{"compound": "monoclinic HfY2CaSe6", "space_group": "P2_1/c", "method": "r2SCAN meta-GGA", "formation energy [eV per atom]": -2.02}
{"compound": "orthorhombic LiMgSO4F", "space_group": "Imma", "method": "r²SCAN+U", "formation energy [eV per atom]": -2.46}
{"compound": "triclinic MgSO3·5H2O", "space_group": "P1", "system": "pH: 7", "method": "a Pourbaix diagram (r²SCAN+rVV10, with tabulated energies of ions and oxides)", "aqueous decomposition free energy ΔG_pbx at 1.23 V and pH 7 [eV per atom]": 0.15, "dissolved plus gaseous atom fraction on an O- and H-free basis (pH = 7, E = 1.23 V) [%]": 100, "volume ratio of oxygen-containing solid products to the parent phase at pH 7 and 1.23 V": 0.0}
{"compound": "triclinic PbNaCs4NS3", "space_group": "P-1", "method": "r2SCAN meta-GGA", "ρ [g/cm^3]": 4.02, "energy relative to the most stable decomposition products [meV per atom]": 51, "E_coh per atom [eV per atom]": 3.02}
{"compound": "NaOH", "space_group": "Pbcm", "method": "r2SCAN meta-GGA", "magnetic moment per atom [μB/atom]": 0.00}
{"compound": "rhombohedral Ti5Sc3Mg4S16", "space_group": "R-3m", "method": "r2SCAN meta-GGA", "K0 [GPa]": 79}
{"compound": "tetragonal Fe5SiB2 (213) surface", "space_group": "I4/mcm", "method": "r2SCAN meta-GGA", "surface formation energy [J/m²]": 2.39}
{"compound": "monoclinic BiNbO4 (bismuth niobate)", "space_group": "C2/c", "method": "r²SCAN+rVV10", "theoretical energy band gap [eV]": 2.87, "experimental value": "BiNbO4 (phase not stated): band gap = 3.5 eV"}
{"compound": "RbBeSb", "space_group": "Cmce", "method": "r2SCAN meta-GGA", "ρ [g/cm^3]": 3.40, "energy relative to the most stable decomposition products [meV per atom]": 243, "E_coh per atom [eV per atom]": 2.51}
{"compound": "tetragonal Ir6SrBaNaKGe6", "space_group": "P4mm", "method": "r2SCAN meta-GGA", "V/N [A^3/atom]": 21.1}
{"compound": "monoclinic PtBiS3", "space_group": "P2_1/m", "method": "r²SCAN+rVV10", "V/N [A^3/atom]": 22.2}
{"compound": "orthorhombic Al2Ga4Te3S3", "space_group": "Cmc2_1", "method": "r²SCAN+rVV10", "V/N [A^3/atom]": 26.2}
{"compound": "rhombohedral BaCs4I6", "space_group": "R-3c", "method": "SCAN", "V/N [A^3/atom]": 54.5}
{"compound": "triclinic TiBiO3", "space_group": "P-1", "method": "r²SCAN+U+rVV10", "V/N [A^3/atom]": 14.0}
{"compound": "monoclinic CoZnSr2O4", "space_group": "P2_1/m", "method": "r²SCAN+U", "ρ [g/cm^3]": 5.49, "energy relative to the most stable decomposition products [meV per atom]": 2}
{"compound": "Zn2S3", "space_group": "P21", "method": "r²SCAN+rVV10", "V/N [A^3/atom]": 20.1}
{"compound": "rhombohedral PtIr8Mn3B4", "space_group": "R3m", "method": "r2SCAN meta-GGA", "elastic shear modulus [GPa]": 132, "Young modulus [GPa]": 338}
{"compound": "La4SbO4I", "space_group": "Cmmm", "method": "DD-r²SCANH with spin-orbit coupling", "energy by which the lowest direct gap exceeds the band gap with the DD-r2SCANH functional [eV]": 0.05}
{"compound": "monoclinic ScSrO", "space_group": "P2/c", "method": "r2SCAN meta-GGA", "V/N [A^3/atom]": 26.8}
{"compound": "gamma-trilithium phosphate (210) surface", "method": "r2SCAN meta-GGA", "surface formation energy [J/m²]": 0.57}
{"compound": "orthorhombic Ir5RuMnMo", "space_group": "Amm2", "method": "r2SCAN meta-GGA", "elastic shear modulus [GPa]": 169, "Young modulus [GPa]": 430}
{"compound": "Nb33B6N14", "space_group": "P321", "system": "(0001) surface", "method": "DFT (PBEsol)", "surface formation energy [J/m²]": 2.87}
{"compound": "Be6BO6N", "space_group": "R3m", "method": "r2SCAN meta-GGA", "V/N [A^3/atom]": 6.7}
{"compound": "monoclinic WRu4Sr8TeO24", "space_group": "P2/m", "method": "r2SCAN meta-GGA", "K0 [GPa]": 122}